Calculated properties

At the HISS level, CuAlNi6 (C2/m, #12) shows an average DOS within approximately ±0.4 eV of the Fermi level of 0.211 states/eV per atom, a spin polarization ratio near the Fermi energy of -4.11 % and a maximum atom-resolved spin moment of 0.937 Bohr magnetons.

According to r²SCAN, ruthenium-site lead (Pb_Ru) in Heusler AlRu2Nb (1 in every 16 substituted) has an average DOS within approximately ±0.4 eV of the Fermi level of 0.375 states/eV per atom.

According to PET-MAD-S 1.6 (machine-learned potential), InAg2Sr2 (C2/c, #15) has a lowest zone-centre optic mode frequency (negative when imaginary) of 58.12 1/cm.

At the DFT-LDA level, a (100)-oriented RuPS surface (P2_1/c, #14) (slab thickness = 10.7 Å) (remark: doubtful: it includes the strain energy of another functional's geometry) shows a surface energy γ of 1.50 J m-2.

According to r²SCAN+SOC, a (001)-oriented PtScMg surface (Pnma, #62) (slab thickness = 16.5 Å) has a work function Φ of 3.38 eV.

According to MS-PBEl, a neutral cobalt-site vacancy (V_Co) (site 1 of 2) in BiCo2MgO6 (R3, #146) (40-atom supercell, elemental reference states) (remark: doubtful: it includes the strain energy of another functional's geometry) has an energy of formation of 3.02 eV.

According to GGA-PBEsol, a (110) film of Cd2ZnSe3 (about 8 Å thick ({21-30} on the underlying hexagonal axes), with S for the outermost Se) has an E_vac − E_VBM of 5.88 eV.

At the r²SCAN level, Re substituting for Fe in Ba3RuFe2O9 (P-3m1) (1 in 4) shows an average DOS within approximately ±0.4 eV of the Fermi level of 0.190 states/eV per atom, a spin polarization ratio near the Fermi energy of -62.50 %, a net spin magnetisation per cell of 19 Bohr magnetons and a maximum atom-resolved spin moment of 3.967 Bohr magnetons.

According to r²SCAN, Rh substituting for Mg (site 1 of 2) in Mg2SiO4 (P-3m1) (1 in 12) has a net spin magnetisation per cell of 0.999 Bohr magnetons and a maximum atom-resolved spin moment of 0.896 Bohr magnetons.

According to r²SCAN, CrNb5 (Cmmm, #65) has a volume of 17.0 Å³/atom.

At the r²SCAN+rVV10 level, a neutral Al vacancy in RuCuAl4 (I4/mmm) (24-atom cell) shows an average DOS within approximately ±0.4 eV of the Fermi level of 0.407 states/eV per atom.

At the PET-MAD-S 1.6 (machine-learned potential) level, the (001) surface of Pt2GaSi (P21/m) (18.7 Å film) shows a surface energy γ of 1.29 J m-2.

At the HSE level, Cd3Zn4O7 (Cm) shows a lattice constant a of 14.69 Å, a unit-cell edge length b of 3.357 Å and a lattice constant c of 8.297 Å.

According to HSE, titanium-site yttrium (Y_Ti) in L12 Rh3Ti (doped with 12.5% yttrium) has an average DOS within approximately ±0.4 eV of the Fermi level of 0.606 states/eV per atom.

At the HSE level, a (100)-oriented CuPt2Hf surface (I4/mmm, #139) (slab thickness = 5.9 Å) (remark: doubtful: it includes the strain energy of another functional's geometry) shows a surface energy γ of 2.36 J m-2.

According to PET-OMAD-S (machine-learned potential), arsenic-site nitrogen (N_As) in Al4PAs2Sb (Amm2, #38) (1 in every 12 substituted) has a substitution energy of -0.38 eV.

According to DFT-LDA, a (010)-oriented Sc2S2Te surface (Immm, #71) (slab thickness = 7.6 Å) has a calculated Eg (direct) of 1.260 eV.

According to GGA-PBEsol, Ta substituting for Hf in Cu2HfP2 (P-3m1) (1 in 6) has an average DOS within approximately ±0.4 eV of the Fermi level of 0.222 states/eV per atom.

At the r²SCAN level, OsRb2F6 (P-3m1, #164) (remark: doubtful: the run may have ended in a false, metastable or unconverged electronic or spin state) shows an average DOS within approximately ±0.4 eV of the Fermi level of 0.335 states/eV per atom and a spin polarization ratio near the Fermi energy of -100 %.

According to r²SCAN, manganese-site zinc (Zn_Mn) in theta-MnN (1 in every 16 substituted) has an average DOS within approximately ±0.4 eV of the Fermi level of 0.285 states/eV per atom, a spin polarization ratio near the Fermi energy of 1.92 %, a net spin magnetisation per cell of 4.292 Bohr magnetons and a maximum atom-resolved spin moment of 3.494 Bohr magnetons.

According to r²SCAN, a neutral Ru-on-Ir antisite in RuIrCo (I4mm) (27-atom cell) (remark: doubtful) has a net spin magnetisation per cell of 17.78 Bohr magnetons and a maximum atom-resolved spin moment of 1.851 Bohr magnetons.

According to HSE, PtMg11Sr (C2/m, #12) has an average DOS within approximately ±0.4 eV of the Fermi level of 0.429 states/eV per atom.

According to vdW-DF2, the (101) surface of Sr3Ga2O6 (I4/mmm) (3.8 Å film) has an electron affinity of 3.42 eV.

According to HSEsol+SOC, a (110)-oriented ZnRhSr surface (Pnma, #62) (slab thickness = 7.7 Å) has a work function Φ of 2.81 eV.

According to vdW-DF, a (11-20)-oriented InHf2C surface (R3m, #160) (slab thickness = 4.9 Å) has an average DOS within approximately ±0.2 eV of the Fermi level of 0.784 states/eV per atom.

At the GGA-PBEsol level, BaAg2Bi2 (P21/m) shows an average DOS within approximately ±0.2 eV of the Fermi level of 0.369 states/eV per atom, a G_Hill of 18.41 GPa, a polycrystalline Young's modulus (Hill) of 49.52 GPa, a Poisson's ratio (Voigt–Reuss–Hill average) of 0.345, a longitudinal wave velocity of the polycrystalline aggregate of 2.926 km/s and a vt (polycrystal) of 1.424 km/s.

At the HSE level, a two-dimensional crystal of WTe2 (P-6m2, #187) (1 monolayer) shows a calculated E_gap of 1.47 eV. Measurements on WTe2 (1T' monolayer, Pmn21) find a band gap of 0.06 eV (monolayer, film, doped, ARPES).

According to r²SCAN+D3(BJ), portlandite (CaH2O2) has a lattice constant a of 3.567 Å and a lattice constant c of 4.766 Å. As measured, it has a = 3.585, c = 4.895 Å (portlandite).

At the HSE level, a (110) surface slab of InZnHf2 (ca. 8 Å thick, outermost indium exchanged for aluminum) shows a work function Φ of 3.88 eV.

At the r²SCAN level, neutral antisite rhodium on the palladium sublattice (Rh_Pd) in In4Pd2Rh (I4/mmm, #139) (supercell of 28 atoms) shows an average DOS within approximately ±0.4 eV of the Fermi level of 0.453 states/eV per atom.

At the optB88-vdW level, SnPt2S2Se4 (P3m1) shows a calculated energy gap between occupied and unoccupied states of 0.000 eV.

At the GGA-PBEsol level, a neutral copper-site vacancy (V_Cu) (next to 10 Cu and 2 Ni) in Cu5Ni2Co (Pm, #6) (supercell of 32 atoms) shows an average DOS within approximately ±0.4 eV of the Fermi level of 0.863 states/eV per atom, a spin polarization ratio near the Fermi energy of -47.69 %, a net spin magnetisation per cell of 9.552 Bohr magnetons and a maximum atom-resolved spin moment of 1.650 Bohr magnetons.